At the PET-OMAD-S (machine-learned potential) level, Si4GeSn3 (space group P3m1) shows a modulus of rigidity (Hill average) of 31.53 GPa, a polycrystalline Young's modulus (Hill) of 80.71 GPa, an elastic tensor component C11 of 104.7 GPa, an elastic tensor component C12 of 42.72 GPa, an elastic tensor component C13 of 33.72 GPa and an elastic tensor component C33 of 120.8 GPa.
At the PET-MAD-S 1.6 (machine-learned potential) level, K2AlF6 (space group P-3m1, trigonal) shows a modulus of rigidity (Hill average) of 16.67 GPa, a polycrystalline Young's modulus (Hill) of 43.36 GPa, an elastic tensor component C11 of 65.40 GPa, an elastic tensor component C12 of 23.09 GPa, an elastic tensor component C13 of 26.11 GPa and an elastic tensor component C33 of 47.38 GPa.
At the SevenNet-l3i5 (machine-learned potential) level, Mo3PdSe8 (space group R-3, rhombohedral) shows a modulus of rigidity (Hill average) of 33.32 GPa, a polycrystalline Young's modulus (Hill) of 91.28 GPa, a largest normal-mode wavenumber at the simulation cell's Brillouin-zone center of 211.9 1/cm, an energy of mixing ΔE_mix (reference states: PdSe2 and MoSe2, both in space group Pa-3) of -19.41 meV/atom, a Hill-averaged Poisson ratio of 0.370 and an aggregate compressional wave velocity VP of 4.790 km s⁻¹.
At the PET-OMat-S (machine-learned potential) level, MgSc2Au2 (space group P4/mbm) shows a modulus of rigidity (Hill average) of 34.07 GPa, a polycrystalline Young's modulus (Hill) of 90.01 GPa, an elastic tensor component C11 of 117.9 GPa, an elastic tensor component C12 of 68.45 GPa, an elastic tensor component C13 of 65.52 GPa and an elastic tensor component C33 of 119.1 GPa.
At the PET-OMat-S (machine-learned potential) level, Ti3ZnAl (space group Cmcm) shows a modulus of rigidity (Hill average) of 45.75 GPa, a polycrystalline Young's modulus (Hill) of 119.9 GPa, a Hill-averaged Poisson ratio of 0.311, an aggregate compressional wave velocity VP of 5.868 km s⁻¹, a polycrystalline transverse sound velocity of 3.075 km s⁻¹ and a θD from elastic constants of 404.7 K.
At the MACE-MPA-0 (machine-learned potential) level, Ti2Co3Ir3 (space group R-3m, rhombohedral) shows a modulus of rigidity (Hill average) of 117.0 GPa, a polycrystalline Young's modulus (Hill) of 300.9 GPa, an elastic tensor component C11 of 424.8 GPa, an elastic tensor component C12 of 160.0 GPa, an elastic tensor component C13 of 127.5 GPa and an elastic tensor component C33 of 429.4 GPa.
According to r2SCAN meta-GGA, CdAlBiTe (space group Cm, monoclinic) has a modulus of rigidity (Hill average) of 19.76 GPa, a polycrystalline Young's modulus (Hill) of 51.26 GPa, a Hill-averaged Poisson ratio of 0.297, an aggregate compressional wave velocity VP of 3.410 km s⁻¹, a polycrystalline transverse sound velocity of 1.832 km s⁻¹ and a θD from elastic constants of 188.8 K.
According to MACE-MPA-0 (machine-learned potential), Ca4Sn2S3O5 (space group Pm, monoclinic) has a modulus of rigidity (Hill average) of 36.96 GPa, a polycrystalline Young's modulus (Hill) of 95.30 GPa, a largest normal-mode wavenumber at the simulation cell's Brillouin-zone center of 520.1 1/cm, a Hill-averaged Poisson ratio of 0.289, an aggregate compressional wave velocity VP of 5.699 km s⁻¹ and a polycrystalline transverse sound velocity of 3.103 km s⁻¹.
According to SevenNet-0 (machine-learned potential), Y2NO (space group R-3m, rhombohedral) has a modulus of rigidity (Hill average) of 77.27 GPa, a polycrystalline Young's modulus (Hill) of 199.5 GPa, an elastic tensor component C11 of 263.1 GPa, an elastic tensor component C12 of 108.3 GPa, an elastic tensor component C13 of 112.6 GPa and an elastic tensor component C33 of 238.4 GPa.
At the PET-OMat-S (machine-learned potential) level, Sr4Mg5La (space group P4/mmm) shows a modulus of rigidity (Hill average) of 13.53 GPa, a polycrystalline Young's modulus (Hill) of 33.37 GPa, an elastic tensor component C11 of 30.83 GPa, an elastic tensor component C12 of 17.45 GPa, an elastic tensor component C13 of 15.34 GPa and an elastic tensor component C33 of 29.75 GPa.
At the DFT (PBEsol) level, Cd3Zn4Te7 (space group R3m, rhombohedral) shows a modulus of rigidity (Hill average) of 18.49 GPa, a polycrystalline Young's modulus (Hill) of 48.85 GPa, an elastic tensor component C11 of 72.74 GPa and an elastic tensor component C12 of 31.72 GPa.
According to MACE-MPA-0 (machine-learned potential), YCuO3 (space group Pbcm) has a modulus of rigidity (Hill average) of 54.20 GPa, a polycrystalline Young's modulus (Hill) of 143.4 GPa, a Hill-averaged Poisson ratio of 0.323, an aggregate compressional wave velocity VP of 6.284 km s⁻¹, a polycrystalline transverse sound velocity of 3.211 km s⁻¹ and a θD from elastic constants of 459.5 K.
According to MACE-MPA-0 (machine-learned potential), NbFeP (space group Pnma) has a modulus of rigidity (Hill average) of 130.8 GPa, a polycrystalline Young's modulus (Hill) of 338.5 GPa, a Hill-averaged Poisson ratio of 0.294, an aggregate compressional wave velocity VP of 7.611 km s⁻¹, a polycrystalline transverse sound velocity of 4.109 km s⁻¹ and a θD from elastic constants of 583.1 K.
At the r2SCAN meta-GGA level, YbAgGe (space group P-62m, hexagonal) shows a modulus of rigidity (Hill average) of 36.41 GPa, a polycrystalline Young's modulus (Hill) of 94.16 GPa, an elastic tensor component C11 of 113.3 GPa, an elastic tensor component C12 of 48.81 GPa, an elastic tensor component C13 of 62.39 GPa and an elastic tensor component C33 of 109.0 GPa. In the lab, YbAgGe (P-62m) shows a C11 of 61.8 GPa (ZrNiAl type, single crystal, 4.2 K, ultrasonic phase comparison) and a C33 of 39.7 GPa (hexagonal, single crystal, 4.2 K, zero field, ultrasonic phase comparison).
According to PET-OMat-S (machine-learned potential), Ru2RhNi2Al5 (space group P4mm) has a modulus of rigidity (Hill average) of 94.16 GPa, a polycrystalline Young's modulus (Hill) of 239.8 GPa, an elastic tensor component C11 of 265.6 GPa, an elastic tensor component C12 of 132.3 GPa, an elastic tensor component C13 of 124.8 GPa and an elastic tensor component C33 of 293.1 GPa.
According to MACE-MPA-0 (machine-learned potential), La2Y2Ge2O (space group I4/mmm, tetragonal) has a modulus of rigidity (Hill average) of 38.99 GPa, a polycrystalline Young's modulus (Hill) of 96.16 GPa, an elastic tensor component C11 of 130.3 GPa, an elastic tensor component C12 of 39.80 GPa, an elastic tensor component C13 of 22.69 GPa and an elastic tensor component C33 of 113.4 GPa.
According to SOGGA, chalcopyrite silver gallium selenide has a modulus of rigidity (Hill average) of 17.55 GPa, a polycrystalline Young's modulus (Hill) of 48.16 GPa, an elastic tensor component C11 of 81.33 GPa, an elastic tensor component C12 of 56.46 GPa, an elastic tensor component C13 of 54.57 GPa and an elastic tensor component C33 of 72.54 GPa. In experiments on it, the C11 is 80.1 GPa (inelastic neutron scattering), the C12 is 51.6 GPa (inelastic neutron scattering), the C13 is 52.6 GPa (inelastic neutron scattering) and the C33 is 70.7 GPa (inelastic neutron scattering).
According to rVV10, Ge3As2P (space group C2/m, monoclinic) has a modulus of rigidity (Hill average) of 24.91 GPa, a polycrystalline Young's modulus (Hill) of 61.01 GPa and a Hill-averaged Poisson ratio of 0.225.
According to vdW-DF3-opt1, α-tungsten trioxide (space group P4/nmm, tetragonal) has a modulus of rigidity (Hill average) of 97.22 GPa, a polycrystalline Young's modulus (Hill) of 247.8 GPa, an elastic tensor component C11 of 341.9 GPa, an elastic tensor component C12 of 200.5 GPa, an elastic tensor component C13 of 100.4 GPa and an elastic tensor component C33 of 232.3 GPa.
At the PET-OMat-S (machine-learned potential) level, Ag5Au3CuSn2 (space group Cm, monoclinic) shows a modulus of rigidity (Hill average) of 12.22 GPa, a polycrystalline Young's modulus (Hill) of 34.76 GPa, a largest normal-mode wavenumber at the simulation cell's Brillouin-zone center of 162.5 1/cm, a Hill-averaged Poisson ratio of 0.422, an aggregate compressional wave velocity VP of 2.853 km s⁻¹ and a polycrystalline transverse sound velocity of 1.048 km s⁻¹.
According to PET-OMat-S (machine-learned potential), CoPt2O6 (space group P-31m, trigonal) has a modulus of rigidity (Hill average) of 56.10 GPa, a polycrystalline Young's modulus (Hill) of 147.4 GPa, an elastic tensor component C11 of 256.8 GPa, an elastic tensor component C12 of 119.8 GPa, an elastic tensor component C13 of 89.36 GPa and an elastic tensor component C33 of 144.7 GPa.
According to DFT (PBEsol), BaPbTiSnO6 (space group Pmmm, orthorhombic) has a modulus of rigidity (Hill average) of 90.81 GPa, a polycrystalline Young's modulus (Hill) of 231.6 GPa, a Hill-averaged Poisson ratio of 0.275, an aggregate compressional wave velocity VP of 6.151 km s⁻¹, a polycrystalline transverse sound velocity of 3.427 km s⁻¹ and a θD from elastic constants of 482.7 K.
At the r2SCAN meta-GGA level, SrCaGe (space group P4/nmm, tetragonal) (remark: doubtful: the result may have an error that comes from the set-up or the analysis) shows a modulus of rigidity (Hill average) of 21.09 GPa, a polycrystalline Young's modulus (Hill) of 52.30 GPa and an elastic tensor component C44 of 19.57 GPa.
According to r2SCAN+D3(BJ), BaTl2O2 (space group R-3m) has a modulus of rigidity (Hill average) of 14.84 GPa, a polycrystalline Young's modulus (Hill) of 39.24 GPa, an elastic tensor component C11 of 68.09 GPa, an elastic tensor component C12 of 43.12 GPa, an elastic tensor component C13 of 22.99 GPa and an elastic tensor component C33 of 39.97 GPa.
According to r2SCAN+D3(BJ), Sb2Te5 (space group C2/m, monoclinic) has a modulus of rigidity (Hill average) of 7.40 GPa, a polycrystalline Young's modulus (Hill) of 18.00 GPa and a Hill-averaged Poisson ratio of 0.216.
At the PET-OMAD-S (machine-learned potential) level, Cs5AuP2 (space group R-3m, rhombohedral) shows a modulus of rigidity (Hill average) of 7.43 GPa, a polycrystalline Young's modulus (Hill) of 19.70 GPa, an elastic tensor component C11 of 32.13 GPa, an elastic tensor component C12 of 17.81 GPa, an elastic tensor component C13 of 6.18 GPa and an elastic tensor component C33 of 44.22 GPa.
At the PET-OMat-S (machine-learned potential) level, Ti5TaIn4 (space group P4/mmm) shows a modulus of rigidity (Hill average) of 39.73 GPa, a polycrystalline Young's modulus (Hill) of 104.9 GPa, an elastic tensor component C11 of 159.4 GPa, an elastic tensor component C12 of 42.13 GPa, an elastic tensor component C13 of 86.91 GPa and an elastic tensor component C33 of 126.0 GPa.
At the MACE-MPA-0 (machine-learned potential) level, YScSb (space group P4/nmm, tetragonal) shows a modulus of rigidity (Hill average) of 42.42 GPa, a polycrystalline Young's modulus (Hill) of 106.1 GPa, an elastic tensor component C11 of 108.5 GPa, an elastic tensor component C12 of 60.88 GPa, an elastic tensor component C13 of 39.02 GPa and an elastic tensor component C33 of 142.1 GPa.
At the PET-OMat-S (machine-learned potential) level, CaAgCuSi2 (space group I-4m2) shows a modulus of rigidity (Hill average) of 43.36 GPa, a polycrystalline Young's modulus (Hill) of 110.8 GPa, an elastic tensor component C11 of 134.3 GPa, an elastic tensor component C12 of 37.76 GPa, an elastic tensor component C13 of 65.22 GPa and an elastic tensor component C33 of 147.8 GPa.
At the SevenNet-0 (machine-learned potential) level, YAl2InN4 (space group C2/m, monoclinic) shows a modulus of rigidity (Hill average) of 80.92 GPa, a polycrystalline Young's modulus (Hill) of 212.9 GPa, a largest normal-mode wavenumber at the simulation cell's Brillouin-zone center of 642.8 1/cm, a Hill-averaged Poisson ratio of 0.315, an aggregate compressional wave velocity VP of 7.207 km s⁻¹ and a polycrystalline transverse sound velocity of 3.743 km s⁻¹.
At the MACE-MPA-0 (machine-learned potential) level, BaSrZr2As4O16 (space group C2/m) shows a modulus of rigidity (Hill average) of 29.76 GPa, a polycrystalline Young's modulus (Hill) of 74.28 GPa, a largest normal-mode wavenumber at the simulation cell's Brillouin-zone center of 890.3 1/cm, a Hill-averaged Poisson ratio of 0.248, an aggregate compressional wave velocity VP of 4.677 km s⁻¹ and a polycrystalline transverse sound velocity of 2.707 km s⁻¹.
According to PET-OMat-S (machine-learned potential), Cu4Cd2TiSnSe4Te4 (space group Amm2, orthorhombic) has a modulus of rigidity (Hill average) of 16.15 GPa, a polycrystalline Young's modulus (Hill) of 43.72 GPa, a largest normal-mode wavenumber at the simulation cell's Brillouin-zone center of 294.6 1/cm, an energy of mixing ΔE_mix (reference states: Cu2CdSnSe2Te2 and Cu2CdTiSe2Te2, both in space group Fmm2) of 1.713 meV/atom, a Hill-averaged Poisson ratio of 0.353 and an aggregate compressional wave velocity VP of 3.567 km s⁻¹.